DFT results

wolframite-type nickel molybdate | hybrid DFT (HSE06) | lattice constant a 4.606 angstrom | b-axis length 5.689 angstrom | length of lattice vector c 4.855 angstrom | mass per unit volume 5.708 g/cm³ | ⟨d_NN⟩ 1.850 angstrom | angle β between the conventional lattice vectors a and c 90.72 deg
Cr2Zr2CN3 (Imm2), spins ferromagnetic | DFT-PBEsol | lattice constant a 2.984 angstrom | b-axis length 11.32 angstrom | length of lattice vector c 4.899 angstrom | mass per unit volume 6.830 g/cm³ | ⟨d_NN⟩ 2.012 angstrom
Ti-Ir-Rh-Ga compound TiIrRhGa (I-4m2) | DFT (r2SCAN) | lattice constant a 4.090 angstrom | length of lattice vector c 6.777 angstrom | mass per unit volume 12.09 g/cm³ | ⟨d_NN⟩ 2.656 angstrom
hafnium platinum selenide (Hf3PtSe8) (P1), -1% biaxial strain in the (001) plane | HSE06+D3 | lattice constant a 7.263 angstrom | b-axis length 7.282 angstrom | length of lattice vector c 11.60 angstrom | mass per unit volume 7.765 g/cm³ | ⟨d_NN⟩ 2.575 angstrom | shortest Se–neighbor distance in the first coordination shell 2.512 angstrom
BN (F-43m) | DFT-PBEsol | lattice constant a 3.608 angstrom | mass per unit volume 3.510 g/cm³ | ⟨d_NN⟩ 1.562 angstrom | shortest N–neighbor distance in the first coordination shell 1.562 angstrom | distance from N to its farthest first-shell neighbor 1.562 angstrom; vs lab value: a = 3.615 Å (zincblende, 298 K), density 3.45 g/cm³ (zincblende, 298 K)
CaRhAs (P213) | DFT (r2SCAN) | lattice constant a 6.367 angstrom | mass per unit volume 5.607 g/cm³ | ⟨d_NN⟩ 2.592 angstrom | shortest Ca–neighbor distance in the first coordination shell 3.099 angstrom | distance from Ca to its farthest first-shell neighbor 3.905 angstrom
wolframite indium niobate, -2% biaxial strain in the (001) plane | hybrid DFT (HSE06) | lattice constant a 4.750 angstrom | b-axis length 5.674 angstrom | length of lattice vector c 5.239 angstrom | mass per unit volume 6.393 g/cm³ | ⟨d_NN⟩ 1.940 angstrom | shortest O–neighbor distance in the first coordination shell 1.863 angstrom; vs lab value: InNbO4 (P2/c): a = 4.836, b = 5.771, c = 5.144 Å (powder X-ray diffraction, on the paper's own axes)
HfNb4CN4 (R3m) | DFT-PBEsol | lattice constant a 3.128 angstrom | length of lattice vector c 38.15 angstrom | mass per unit volume 9.523 g/cm³ | ⟨d_NN⟩ 2.192 angstrom
La-Cu-Al-Ga compound La2Cu2AlGa5 (Amm2), -2.4% uniaxial strain along [001] | DFT (r2SCAN) | lattice constant a 6.136 angstrom | b-axis length 6.124 angstrom | length of lattice vector c 10.14 angstrom | mass per unit volume 6.802 g/cm³ | ⟨d_NN⟩ 2.580 angstrom | shortest Al–neighbor distance in the first coordination shell 2.396 angstrom
C5H5FIN (P21/m), at 3 GPa | HSE06+D3 | lattice constant a 6.523 angstrom | b-axis length 5.765 angstrom | length of lattice vector c 8.001 angstrom | mass per unit volume 2.533 g/cm³ | ⟨d_NN⟩ 1.205 angstrom | shortest C–neighbor distance in the first coordination shell 1.076 angstrom
Rh-Pd-Zn compound RhPd4Zn5 (P4/mmm) | DFT (r2SCAN) | lattice constant a 3.053 angstrom | length of lattice vector c 14.84 angstrom | mass per unit volume 10.27 g/cm³ | ⟨d_NN⟩ 2.606 angstrom
Mg-Lu-Al compound Mg3Lu4Al (P4/mmm), +2.4% biaxial strain in the (001) plane | DFT (r2SCAN) | lattice constant a 3.734 angstrom | length of lattice vector c 14.35 angstrom | mass per unit volume 6.635 g/cm³ | ⟨d_NN⟩ 3.180 angstrom | shortest Mg–neighbor distance in the first coordination shell 3.214 angstrom | distance from Mg to its farthest first-shell neighbor 3.734 angstrom